| Compound | Space group | measured | Functional | V/N [A^3/atom] |
|---|---|---|---|---|
| Li2NiF4 | Cmmm | - | r2SCAN+U | 10.1 |
| Th2Tc3Al | Cmcm | - | DFT (r2SCAN) | 19.5 |
| InHI2 | Immm, orthorhombic | - | DFT (r2SCAN) | 30.6 |
| LaLuHg2 | Fm-3m, cubic | - | DFT (PBE) | 27.5 |
| Sc2Te2ICl | P21/m, monoclinic | - | r2SCAN+D4 | 32.1 |
| Li3HS | Pm-3m | - | r2SCAN+D4 | 10.8 |
| Sr2RuH4 | P4/mmm, tetragonal | - | DFT (r2SCAN) | 14.9 |
| Rb2KAu3Sb2 | R-3m, rhombohedral | - | r2SCAN+rVV10 | 31.7 |
| NaCaPt2P2 | P-6m2 | - | DFT (PBEsol) | 19.6 |
| TlMgCl3 (thallium magnesium chloride) | Pm-3m, cubic | - | r2SCAN+rVV10 | 24.1 |
| MgAl | P4/mmm, tetragonal | - | DFT (r2SCAN) | 18.8 |
| Ti2CuBe3 | R-3m, rhombohedral | - | DFT (r2SCAN) | 11.6 |
| LiScMg2Sn2 | P-4m2, tetragonal | - | DFT (r2SCAN) | 25.6 |
| LiBa2SbTe | P-6m2 | - | r2SCAN+rVV10 | 36.5 |
| LiCu3Ti5O6 | I4mm | - | DFT (r2SCAN) | 10.0 |
| RbPtBr3 | C2/m, monoclinic | - | r2SCAN+rVV10 | 33.0 |
| B2 YRh | Pm-3m, cubic | volume = 19.77 Å³/atom (diffraction) | DFT (r2SCAN) | 20.0 |
| In2Sn17 | P1, triclinic | - | DFT (r2SCAN) | 36.7 |
| GaBr2O4(ClO2) | P21, monoclinic | - | DFT (r2SCAN) | 17.6 |
| BaPdF6 (barium hexafluoropalladate) | R-3, rhombohedral | - | DFT (r2SCAN) | 14.1 |
| Tl4Al3Ge3O12Cl | P63, hexagonal | - | DFT (r2SCAN) | 17.9 |
| RbIn4 | I4/mmm, tetragonal | - | DFT (r2SCAN) | 31.0 |
| BaPtGe3 | I4mm, tetragonal | volume = 21.31 Å³/atom (293 K, diffraction) | DFT (r2SCAN) | 21.7 |
| Co3AuN | Pm-3m | - | DFT (r2SCAN) | 11.2 |